Computed values

With r2SCAN, we obtain for Tm5Cd3 [P4/mmm] a formation enthalpy of -0.27 eV atom⁻¹. Calculations on orthorhombic ZrLuGe4 [Amm2, no. 38] with r2SCAN yield a formation enthalpy of -0.62 eV atom⁻¹. With r2SCAN, we obtain for orthorhombic Zr2HfN4 [Pnma, no. 62] a formation enthalpy of -1.81 eV atom⁻¹. Calculations on calcium-ferrite-type Co2CaO4 with r2SCAN+U yield a formation enthalpy of -1.84 eV atom⁻¹. With HSE06, we obtain for rhombohedral Be3CdSe4 [R3m, no. 160] a formation enthalpy of -0.79 eV atom⁻¹. With r2SCAN, we obtain for rhombohedral Ga3Pt3Mg [R-3, no. 148] a formation enthalpy of -0.71 eV atom⁻¹. Calculations on rhombohedral SnP2Se6 [R3, no. 146] with r2SCAN+rVV10 yield a formation enthalpy of -0.23 eV atom⁻¹. Calculations on Na3TeF [Pm-3m] with r2SCAN+rVV10 yield a formation enthalpy of -1.87 eV atom⁻¹. With optB88-vdW, we obtain for monoclinic SnRhS [P2_1/c, no. 14] a formation enthalpy of -0.57 eV atom⁻¹. With r2SCAN, we obtain for orthorhombic W2NbB4 [Immm, no. 71] a formation enthalpy of -0.53 eV atom⁻¹. Calculations on cubic Zn3Ni12Hf [Im-3m, no. 229] with r2SCAN yield a formation enthalpy of -0.20 eV atom⁻¹. Calculations on hexagonal Mg3BN3 [P6_3cm, no. 185] with HSE06 yield a formation enthalpy of -0.90 eV atom⁻¹. Calculations on cubic GaCrCo2 [Fm-3m, no. 225] with r2SCAN yield a formation enthalpy of -0.06 eV atom⁻¹. Calculations on trigonal RhLaTeO6 [P-31c, no. 163] with r2SCAN+rVV10 yield a formation enthalpy of -1.98 eV atom⁻¹. With r2SCAN+rVV10, we obtain for monoclinic BeP2 [C2/c, no. 15] a formation enthalpy of -0.40 eV atom⁻¹. With r2SCAN, we obtain for BaBiO3 [Pm-3m] a formation enthalpy of -1.97 eV atom⁻¹. Calculations on monoclinic Sr2CoB2O6 [C2/m, no. 12] with r2SCAN yield a formation enthalpy of -2.68 eV atom⁻¹. Calculations on rhombohedral Zn17Y2 [R-3m, no. 166] with r2SCAN yield a formation enthalpy of -0.28 eV atom⁻¹. As measured, it has a formation enthalpy of -533 kJ/mol, or -0.291 eV/atom (298 K, Zn vapour pressure). Calculations on CrTiTe4 [C2/m] with r2SCAN yield a formation enthalpy of -0.59 eV atom⁻¹. With r2SCAN, we obtain for monoclinic SnHgCu2TeS3 [Cm, no. 8] a formation enthalpy of -0.31 eV atom⁻¹. With optB86b-vdW, we obtain for rhombohedral Bi3AsTe6 [R3m, no. 160] a formation enthalpy of -0.15 eV atom⁻¹. With vdW-DF-cx, we obtain for orthorhombic GaPtSr2 [Amm2, no. 38] a formation enthalpy of -0.67 eV atom⁻¹. With r2SCAN, we obtain for Sc4NiPt2 [R-3m] a formation enthalpy of -0.96 eV atom⁻¹. Calculations on rhombohedral Pd3Te2Se6 [R-3, no. 148] with r2SCAN yield a formation enthalpy of -0.21 eV atom⁻¹.